When costibite cobalt antimony sulfide (No. 31) is calculated with r2SCAN, the volume is 17 Å³ per atom. As measured, it has a volume of 17.15 Å³/atom (diffraction).